1. Sb₆TeO₁₂ (R-3, no. 148): MACE-MPA-0+D3(BJ) (machine-learned potential) volume 16.4 A^3/atom
2. SiGeS₄ (P2₁, no. 4): DFT (LDA) volume 21.9 A^3/atom
3. YAsS (Pnma, no. 62): DFT-r2SCAN volume 20.9 A^3/atom
4. Ag2CuAl2 (Imm2): DFT-PBEsol volume 15.1 A^3/atom
5. SrIrZn2 (P63/mmc): SevenNet-l3i5 (machine-learned potential) volume 21.7 A^3/atom
6. AuPd₄Sc (Cmmm, no. 65): DFT-PBEsol volume 15.5 A^3/atom
7. Mg₂Rb₄IClBr₆ (C2/m, no. 12): PET-OMAD-S (machine-learned potential) volume 34.2 A^3/atom
8. Hg₃Se₂Te (P31m, no. 157): Stillinger-Weber (force field) volume 29.9 A^3/atom
9. Zn₃Mg₃B₂N₆ (I4mm, no. 107): DFT-PBEsol volume 10.4 A^3/atom
10. Heusler SnNi₂U: DFT-PBEsol volume 16.2 A^3/atom; vs lab value: volume 17.05 Å³/atom (diffraction)
11. Hg₄MgS₄Te (I-4m2, no. 119): SevenNet-0+D3(BJ) (machine-learned potential) volume 26.8 A^3/atom
12. Au₃Ag₃CuPd (C2, no. 5): DFT-r2SCAN volume 16.4 A^3/atom
13. Hf2Zr2SiC2 (Cmcm): DFT-PBEsol volume 15.4 A^3/atom
14. In4PAs3 (Cm): DFT-r2SCAN volume 27.8 A^3/atom
15. TiCl₂ (Cm, no. 8): rev-vdW-DF2 (remark: doubtful: it relaxed to a cell whose proportions differ from the given one's by over 8%) volume 18.9 A^3/atom
16. SnGeSi₇C₃ (Cm, no. 8): DFT-PBEsol volume 15.4 A^3/atom